MACE-MPA-0 (machine-learned potential) predicts that Ni₃Cu₃Sn₂ [R-3m, No. 166] (at 7.5 GPa) has a volume per atom of 13.0 Å3/atom.
PBEsol gives WP (tungsten monophosphide) [I4₁md, No. 109] (+3% uniaxial strain along [100]) a volume per atom of 14.4 Å3/atom. In the lab, unstrained WP (Pnma) shows a volume of 14.39 Å³/atom (diffraction).
PBEsol gives La₃TiAl₂O₉ [P4/mmm, No. 123] a volume per atom of 11.2 Å3/atom.
PET-OMat-S (machine-learned potential) predicts that HfZrCN [R3m] has a volume per atom of 12.4 Å3/atom.
LDA gives D022 VNi₃ (at 16 GPa) a volume per atom of 9.9 Å3/atom. Experimentally, VNi3 (I4/mmm) at ambient pressure has a volume of 11.31 Å³/atom (diffraction).
PET-MAD-S 1.6 (machine-learned potential) predicts that α-diplatinum silicide (+1.6% biaxial strain in the (110) plane) (remark: doubtful) has a volume per atom of 15.7 Å3/atom. Experiment gives unstrained Pt2Si (I4/mmm) a volume of 15.49 Å³/atom (diffraction).
PBEsol gives Ag₂HOI [Pnma, No. 62] a volume per atom of 20.3 Å3/atom.
PET-MAD-S 1.6 (machine-learned potential) predicts that TaNb3N4 [Pmm2] (-1.5% biaxial strain in the (001) plane) has a volume per atom of 10.4 Å3/atom.